Calculated properties

rev-vdW-DF2 run on tetragonal Mg2Ge5ZnO8 (P4mm, tetragonal), under an applied pressure of 1.5 GPa finished: V/N = 13.6 A^3/atom
SevenNet-l3i5 (machine-learned potential) run on cubic Cu3SbS4 (P-43m, cubic), P-43m atomic arrangement finished: V/N = 19.9 A^3/atom; vs lab value: Cu3SbS4 (I-42m): volume = 19.49 Å³/atom (diffraction)